First-principles data

K2Fe4O7 (potassium iron oxide) [P-31m] was studied in r2SCAN, where its volume equals 12 Å^3/atom.

Within r2SCANh, LuTaO4 (lutetium tantalum oxide) [I41/a] is found to have a ΔH_f of -3.5 eV atom⁻¹.

Within HSEsol, La2SnTe3 (lanthanum tin telluride) [P-4m2] is found to have a computed E_g^dir of 0.38 eV, a density of 7.03 g/cm^3 and a signed distance to the hull of all other phases (positive above) of 28 meV atom⁻¹.

K3Ba2CaBi3 intermetallic [Imm2] was studied in vdW-DF-cx, where its ΔH_f equals -0.7 eV atom⁻¹.

Ta2OsB2 (tantalum osmium boride) [P4/mnc] was studied in r2SCAN, where its ΔH_f equals -0.7 eV atom⁻¹.

defect chalcopyrite Ga2HgS4 was studied in r2SCAN, where its ΔH_f equals -0.7 eV atom⁻¹.

Ti2CrH6 (titanium chromium hydride) [P-3m1] was studied in PBE, where its ΔH_f equals -0.3 eV atom⁻¹.

Within HSEsol, NaAgS (sodium silver sulfide) [Cmcm] is found to have a computed E_g^dir of 3.17 eV and a density of 4.36 g/cm^3.

Within HSEsol, Cs4RbBr5 [Immm] is found to have a magnetization M of 0.0 μB/atom.

Within r2SCAN, AgCuN2O4 [C2/m] is found to have a volume of 12 Å^3/atom.

orthorhombic Sb2Se3 was studied in r2SCAN+rVV10, where its shear elastic modulus equals 14 GPa and its Young's modulus E equals 36 GPa.

Within r2SCAN, Sr2Fe3O3Se2 [Pbam] is found to have a magnetization M of 0.0 μB/atom.

1T-VS2 [P-3m1] (double counting: fixed, kelvin: 600) was studied in PBEsol+DMFT at 600 K with a fixed double counting, paramagnetic, where its PM-state E_gap (DMFT) equals 0.0 eV, its effective mass enhancement from dynamical mean-field theory equals 1.5, its Sommerfeld parameter γ per f.u. in dynamical mean-field theory (DMFT) equals 11.3 mJ/(mol K²), its DMFT long-time local moment along one axis in the paramagnetic state, maximum over sites equals 0.5 Bohr magnetons and its largest instantaneous local magnetic moment along one axis from DMFT equals 1.85 Bohr magnetons.

CsCu3Se2 (cesium copper selenide) [P-3m1] was studied in r2SCAN, where its electronic part of the relative permittivity at the r²SCAN level equals 5.30.

TiNb2Ru3As3 (titanium niobium ruthenium arsenide) [Imm2] was studied in r2SCAN, where its ΔH_f equals -0.6 eV atom⁻¹.

MgZnPo2 [P-4m2] was studied in r2SCAN, where its volume equals 34 Å^3/atom.

NiCoO(PO4) [C2/c] was studied in r2SCAN, where its ΔH_f equals -1.7 eV atom⁻¹.

Within r2SCAN+rVV10, RbMnFeS3 (rubidium manganese iron sulfide) [C2/c] is found to have a maximum local magnetic moment of 3.90 Bohr magnetons and an energy advantage of parallel spin alignment over the best alternative arrangement of -389 meV per magnetic atom.

Within r2SCAN, YFe2 intermetallic [P63/mmc] is found to have a computed band gap of 0.0 eV.

Th3Sn2C (thorium tin carbide) [P4/mbm] (NSP calculation) was studied in r2SCAN, where its bulk modulus K equals 93 GPa.

In experiments on NaAgF4 (I4/mcm), the volume is 13.50 Å³/atom (diffraction). Within r2SCAN, NaAgF4 (sodium silver fluoride) [C2/m] is found to have a volume of 14 Å^3/atom.

MnV2O5 (manganese vanadium oxide) [Cc] was studied in r2SCAN+U, where its volume equals 10 Å^3/atom.

Experimentally, SmAuIn (P-62m) has a volume of 23.16 Å³/atom (diffraction). Within r2SCAN, SmAuIn intermetallic [P-62m] is found to have a volume of 24 Å^3/atom.

KNiCoSe2 (potassium nickel cobalt selenide) [C222] was studied in r2SCAN, where its volume equals 21 Å^3/atom.